First-principles data

CaGaAlTe₄ [P4/nbm] by DFT-PBEsol (remark: doubtful) -> total (electronic + ionic) dielectric constant 15.4
KSbS₂ [C2/c] by DFT-PBEsol (remark: without LO-TO splitting) -> highest-frequency Γ mode without LO–TO splitting 321 cm-1
Ag2HgSnS4 [I-42m], +1% uniaxial strain along [001], other dimensions held by DFT-PBEsol -> energy difference ΔE with respect to the unstrained lattice 0.556 meV/atom, σ (uniaxial, tension positive) 0.741 GPa
CaIr2SiPb [I4mm] by DFT-PBEsol -> bulk modulus B0 103 GPa
BaSr₂ZnSi₂O₈ [P3̄m1] by vdW-DF3-opt2 (remark: without LO-TO splitting) -> highest-frequency Γ mode without LO–TO splitting 984 cm-1
RhSn₂ [Fm3̄m], lattice fixed to that of PtSn₂ by DFT-r2SCAN -> mean density of states in a window of roughly ±0.2 eV centred on EF 0.403 states/eV per atom, average Fermi velocity 8.315 10⁵ m/s
MgSiO₃ [R32], at 8 gigapascals by rigid-ion Morse (force field) -> cell volume per atom 8.8 Å3/atom [experiment: MgSiO3 (Pbca) at ambient pressure: volume 10.43 Å³/atom (diffraction)]
BSe [Fmm2] by DD-r2SCANH -> theoretical E_gap 2.97 eV
CoMo₃ [Immm], -0.5% axial strain in the [001] direction by r2SCAN+rVV10 -> magnetic moment per atom 0.52 Bohr magnetons per atom
K₂LiScBr₆ [I4/m] by PET-OMat-S (machine-learned potential) -> formation enthalpy -1.84 eV per atom
Ta₄NbW [C2/m], ε_biax = -0.8% in the (010) plane by PET-OMAD-S (machine-learned potential) (remark: without LO-TO splitting) -> highest-frequency Γ mode without LO–TO splitting 200 cm-1
Sc₂GaN₃ [P2₁/m], lattice fixed to that of Sc₂InN₃ by DFT-HSE06 -> theoretical Eg (direct) 2.002 eV